crystal  space group  functional  volume per atom [Å³ per atom]  experiment
AgIrF7  Imma, #74  DFT-r2SCAN  16.6  AgIrF7 (Pnma): volume = 15.35 Å³/atom (diffraction)
caesium calcium chloride  P63/mmc, #194  r2SCAN+rVV10  31.6  -
KCu2F6  Ima2, #46  r2SCAN+rVV10  14.2  -
Rb2IrCl6  Fm-3m, #225  r2SCAN+rVV10  25.9  -
MgHfOsSn  F-43m  DFT-r2SCAN  17.6  -
Cs2TiVF6  C2/m, #12  r2SCAN+U  18.8  -
Co2TeO6  P2, #3  r2SCAN+U  9.7  -
PtIn2Te4  I4/m, #87  DFT-r2SCAN  33.5  -
bismuth telluride iodide  P63mc, #186  r2SCAN+D3  38.9  -
Li7Mn3P5  C2  DFT-r2SCAN  16.4  -
NiCoMn2Se4  I-4, #82  DFT-r2SCAN  22.5  -
Cr2Ir3  P-3m1, #164  DFT-r2SCAN  13.8  -
Cs2PbSn  C2, #5  DFT-r2SCAN  53.1  -
IrTe6Br3  R-3c, #167  r2SCAN+D4  31.4  -
Hf3W2Ge3C  P63/mcm, #193  DFT-r2SCAN  15.5  -
Mn2VO6  P42/mnm, #136  DFT-r2SCAN  9.4  -
YbMnSi  P4/nmm  DFT-r2SCAN  19.5  YbMnSi (Pnma): volume = 17.87 Å³/atom (diffraction)
Rb2PdAs2  Cmcm, #63  DFT-r2SCAN  31.0  -
Li2NiW2O8  P-1, #2  DFT-r2SCAN  10.2  volume = 10.34 Å³/atom (diffraction)
GdH2Br  R-3m, #166  r2SCAN+rVV10  16.1  -
K4RhO4  I4/m, #87  DFT-r2SCAN  18.2  -
potassium hexachlorotantalate(IV)  P21/c, #14  r2SCAN+rVV10  26.4  K2TaCl6 (Fm-3m): volume = 27.72 Å³/atom (293 K, diffraction)
zinc-blende GaP  F-43m  DFT-HSE06  20.4  volume = 20.24 Å³/atom (diffraction)
Mn3Co2Si3  Pn-3m  DFT-PBE  10.9  -
LaYO2I2  Pmma, #51  HSE06+D3  23.7  -
Ta4MnFeB4  P4/mnc, #128  DFT-r2SCAN  11.2  -
YSbF8  P2/m, #10  DFT-PBE  22.8  -
gamma-lithium orthothiophosphate  -  DFT-r2SCAN  19.7  -
GdTa2W2C5  R-3m, #166  DFT-r2SCAN  11.6  -
LiCdInF6  P-31c, #163  DFT-r2SCAN  13.0  -
K2MnV2O7  P-421m  r2SCAN+U  17.1  -
LiAuS  Fddd, #70  DFT-r2SCAN  19.1  volume = 18.69 Å³/atom (153 K, diffraction)